Formula  Space group  System  lab value  Functional  Result
monoclinic Ca$_5$B$_3$O$_9$F  Cm  +0.75% strain applied along the [010] axis  -  DD-r²SCANH  calculated smallest direct gap 8.069 eV
tetragonal Li$_3$InAl$_2$S$_6$  I$\bar{4}$  same cell size and shape as Li$_3$InAl$_2$Se$_6$  -  DD-r²SCANH  calculated smallest direct gap 4.754 eV
rhombohedral zinc germanium dinitride  R3m  -  ZnGeN2 (orthorhombic, Pna21): band gap = 3.3 eV (direct)  HSE06  calculated smallest direct gap 0.547 eV
CsPbO6I  P312  on the lattice of CsGeO6I  -  HSE06  calculated smallest direct gap 4.415 eV
AgMn2InTe4  I-42m  +0.75% biaxial strain in the (001) plane  -  HSE06  calculated smallest direct gap 2.037 eV; largest spin moment on one atom 4.611 μB; energy relative to the unstrained cell 0.479 meV/atom; mean in-plane stress, positive in tension 0.299 GPa
Mg2Si  Fm-3m  +4.5% shear strain between [001] and [110]  unstrained Mg2Si (Fm-3m): smallest direct gap = 2.17 eV (roughly, at 77 K, by reflectivity)  HSE06  calculated smallest direct gap 2.271 eV
monoclinic CdSbP  C2  +1.5% [100] uniaxial strain, lateral dimensions fixed  -  LAK  calculated smallest direct gap 1.303 eV
rhombohedral Sr$_4$N$_2$HI  R$\bar{3}$m  same cell size and shape as Ba$_4$N$_2$HI  -  PBE0+SOC  calculated smallest direct gap 3.186 eV
trigonal Zn$_8$SeTe$_7$  P3m1  -  -  HSE06  calculated smallest direct gap 1.630 eV
rhombohedral Hf$_3$Ge$_3$N$_8$  R$\bar{3}$m  -  -  PBE0  calculated smallest direct gap 3.440 eV
Cu4Zn2Si2Se5S3  P1  +4.5% shear strain between [001] and [100]  -  HSE06  calculated smallest direct gap 2.073 eV
tetragonal Mg$_2$SeTe  P4/mmm  -  -  PBEsol  calculated smallest direct gap 0.916 eV
InScMo2O8  P-3m1  on the lattice of InAlMo2O8  -  DSH  calculated smallest direct gap 4.234 eV
stannite Ag$_2$CdSnS$_4$  -  -  -  HSE06  calculated smallest direct gap 1.338 eV
cubic tin(IV) oxide  Pa$\bar{3}$  +1% [111] uniaxial strain, lateral dimensions fixed  SnO2 (P42/mnm): band gap = 3.6 eV (n-type)  HSE06  calculated smallest direct gap 2.639 eV; energy relative to the unstrained cell 1.359 meV/atom; uniaxial stress, positive in tension 3.932 GPa
monoclinic NaGaAs  C2/m  (001) in-plane biaxial strain of -2%  -  B3LYP  calculated smallest direct gap 1.350 eV; energy relative to the unstrained cell 4.459 meV/atom; mean in-plane stress, positive in tension -1.517 GPa
hexagonal carborundum  P$\bar{6}$m2  +1% [11$\bar{2}$0] uniaxial strain, lateral dimensions fixed  unstrained SiC (3C, F-43m): smallest direct gap = 5.8 eV (X5v-X1c critical point transition, assigned with band calculation, reflectivity)  ωB97X  calculated smallest direct gap 7.278 eV
rhombohedral Sb$_2$ScAlO$_6$  R3m  +2.25% shear, axes [1$\bar{1}$00] and [0001]  -  revPBE0  calculated smallest direct gap 5.230 eV
rhombohedral Pb$_3$SnTe$_4$  R$\bar{3}$m  -  -  HSE06  calculated smallest direct gap 0.937 eV
orthorhombic Ba$_2$PbF$_6$  Immm  (010) in-plane biaxial strain of -0.8%  -  LDA  calculated smallest direct gap 5.111 eV
monoclinic silver(I) metaphosphate  C2/m  -  -  GW (G0W0@HSE06)  calculated smallest direct gap 2.831 eV
rhombohedral KLi$_2$Sb  R$\bar{3}$m  -  -  HSE06  calculated smallest direct gap 1.171 eV
Sc2AlGaN4  C2/m  -  -  HSE06  calculated smallest direct gap 2.825 eV; hole mass (harmonic mean over directions) 0.608 m_e; shear modulus (Hill average) 141.2 GPa; Young's modulus (Hill average) 353.2 GPa; Poisson's ratio (Hill average) 0.251; longitudinal speed of sound in a polycrystal 9.191 km/s
tetragonal KSrSb  P4/nmm  -  -  MVS  calculated smallest direct gap 2.164 eV
delafossite AgInO2  R-3m  -  smallest direct gap = 3.0 eV (3-layer polytype, powder, diffuse reflectance)  HSE06  calculated smallest direct gap 2.537 eV
alpha-zinc pyrovanadate  -  +1.5% shear, axes [010] and [100]  -  HSE06  calculated smallest direct gap 4.143 eV
rhombohedral RbNa$_2$P  R$\bar{3}$m  same cell size and shape as RbNa$_2$As  -  HSE06  calculated smallest direct gap 0.704 eV
rhombohedral Lu$_3$InS$_6$  R3  -  -  r²SCANh  calculated smallest direct gap 3.155 eV
cubic perovskite potassium metatantalate  -  +1.2% strain applied along the [001] axis  unstrained KTaO3 (Pm-3m): smallest direct gap = 4.15 eV (295 K, spectroscopic ellipsometry)  LDA  calculated smallest direct gap 2.671 eV
tetragonal InAl$_2$BN$_4$  P$\bar{4}$2m  +3% biaxial strain parallel to (001), zero out-of-plane strain  -  PBEsol  calculated smallest direct gap 1.585 eV
MgTl2O2  R-3m  -  -  HSEsol  calculated smallest direct gap 1.589 eV
tetragonal AlBN$_2$  P$\bar{4}$m2  (110) in-plane biaxial strain of +0.75%  -  HSE06  calculated smallest direct gap 4.444 eV